Simulation summary

Formula  Symmetry  System  Method  Remark  Result  lab value
Hg1 Mn1 Se2  R3m  -  r²SCAN  not the ground state  maximum spin magnetic moment on a single atom 4.352 μB  -
SnPtS4  -  sheet  SCAN  -  ionisation energy 6.45 eV  -
C5 Si3 Ti2  R3m  +3% biaxial strain in the (0001) plane  MACE-MPA-0 (machine-learned potential)  -  strain energy per atom 24.24 meV/atom; mean in-plane stress σ∥ (positive = tensile) 10.39 GPa  -
MoSTe  -  sheet  HSE06  -  theoretical Eg (direct) 2.041 eV  -
O6 Sr2 Ti1 Zr1  Amm2  -  rigid-ion Morse (force field)  doubtful  lowest Γ-point phonon frequency excluding acoustic modes (imaginary reported as negative) 93.21 cm^-1  -
ordered Sc0.8In0.2N  I4/m  -  PBEsol  -  atomic volume 11.4 Å³ per atom  -
MoCrNi2  P4/mmm  -2.4% biaxial strain in the (001) plane  PBE  doubtful  atomic volume 11.9 Å³ per atom  -
WMoTe4  -  sheet  PBEsol  -  ionisation energy 4.82 eV  -
HgCdSTe  R3m  at 0.5 GPa  RPBE  -  atomic volume 32.2 Å³ per atom  -
Pb3 Se1 Te2  P-6m2  -  MACE-MPA-0 (machine-learned potential)  -  atomic volume 34.0 Å³ per atom  -
T2-MgAl2C2  -  +2.4% biaxial strain in the (0001) plane  MACE-MPA-0+D3(BJ) (machine-learned potential)  -  strain energy per atom 15.73 meV/atom; mean in-plane stress σ∥ (positive = tensile) 8.844 GPa  -
ordered ZrSe1.5S0.5  -  two-dimensional (2D) nanosheet  MS2  -  electron band mass 0.42 m_0  -
Sb  P63/mmc  -  r²SCAN  -  atomic volume 29.8 Å³ per atom  volume = 25.11 Å³/atom (diffraction)
Ba2 O6 Ti1 Zr1  Fm-3m  -  rigid-ion Morse (force field)  -  atomic volume 13.7 Å³ per atom  -
Te  Cmmm  -  LDA  -  atomic volume 31.4 Å³ per atom  Te (P3221): volume = 33.77 Å³/atom (diffraction)
Co1 Ir1 Ta1  Imma  -  r²SCAN  doubtful: it includes the strain energy of another functional's geometry  formation energy from the elements -0.30 eV per atom  -
Pb3 S1 Se1 Te1  I4mm  -  PBEsol  -  atomic volume 29.3 Å³ per atom  -
Ag1 Bi2 Cu1 Li4  R3m  -  PBEsol  doubtful: it includes the strain energy of another functional's geometry  formation energy from the elements -0.33 eV per atom  -
demicheleite-(I) (BiSI)  -  -  PBE0@PBE  -  theoretical band gap 3.09 eV  band gap = 1.63 eV (band-edge photoluminescence peak at room temperature)
Pt3 Se4 Te2  C2/m  at 1 GPa  PBE  doubtful  density of states within about 0.2 eV of the Fermi energy 0.307 states/eV per atom  -
Cr4 Mn7 Ni1 O16  C222  -  PBE+U  -  atomic volume 11.3 Å³ per atom  -
S3 Sb2 Y4  P-43m  -  HSE06  -  theoretical Eg (direct) 0.549 eV  -
Al4 Ga1 In1 N6  Cm  -3% biaxial strain in the (010) plane, other dimensions held  HSE06@PBE  -  theoretical Eg (direct) 3.865 eV  -
Mo1 S2 Se2 W1  -  two-dimensional (2D) nanosheet, +2.25% biaxial strain in its plane  PBE  without LO-TO splitting  ω_max(Γ) 395 cm^-1  -